Calculated properties

[DFT-HSE06] (110)-oriented BaScCuTe3 surface (P21/m), thickness t = 7.6 Å: theoretical VBM–CBM gap = 1.77 eV
[DFT-PBEsol] Co2AlGa3 (Pn-3m): atomic volume = 14.5 Å3/atom
[DFT-PBEsol] (100)-oriented ordered Hg0.8Zn0.2S surface (I-4m2), thickness t = 8.1 Å: surface energy = 0.26 J/m^2
[DFT-r2SCAN] YCuPb (P63mc): theoretical VBM–CBM gap = 0.00 eV
[DFT-HSE06] (110)-oriented AgIn8 surface (I4/mmm), thickness t = 13.9 Å: DOS within ~0.2 eV of EF = 0.373 states/eV per atom
[DFT-HSE06] La2NiGeO6 (C2/m), In substituting for Ge, 1 in 4 (remark: not the ground state): theoretical maximum gap around the Fermi energy = 2.646 eV, theoretical gap between the highest occupied and lowest unoccupied levels = 0.000 eV, net magnetic moment of the simulation cell (spin only) = 7 μ_B, largest local magnetic moment (spin contribution) = 1.708 μ_B
[PET-MAD-S 1.6 (machine-learned potential)] CuSbSF2 (Cmcm): isotropic shear modulus μ (Hill approximation) = 12.53 GPa, E_VRH = 34.13 GPa, highest zone-center phonon frequency of the computed cell = 439.2 cm^-1, Poisson's ratio from the Hill-averaged bulk and shear moduli = 0.362, aggregate compressional wave velocity VP = 3.441 km s⁻¹, polycrystalline shear wave velocity = 1.599 km s⁻¹
[HSE06+D3(BJ)] HfTe2Se (Pm): ΔEf = -0.90 eV atom⁻¹
[HSE06+D3] SiAsS (P-1): effective mass of electrons = 0.52 m0
[PET-OMat-S (machine-learned potential)] (11-20)-oriented ZnTe surface (P6422), thickness t = 5.0 Å: surface energy = 0.29 J/m^2; vs observed: ZnTe (F-43m): surface energy = 0.56 J/m² ((110) face, fracture energy, fracture experiments)
[MACE-MPA-0 (machine-learned potential)] MoIr2Rh (Cmcm), Ni substituting for Rh, 1 in 8: ΔE_sub = 0.36 eV
[DD-RSH-CAM] ordered In0.2Al0.8N (Imm2), neutral N-site vacancy (VN) (next to 2 Al and 2 In), supercell of 50 atoms: theoretical maximum gap around the Fermi energy = 2.489 eV, theoretical gap between the highest occupied and lowest unoccupied levels = 1.673 eV, net magnetic moment of the simulation cell (spin only) = 1 μ_B, largest local magnetic moment (spin contribution) = 0.047 μ_B; vs observed: In0.2Al0.8N (alloy, P63mc): band gap = 4.24 eV (film, along c, 300 K, spectroscopic ellipsometry)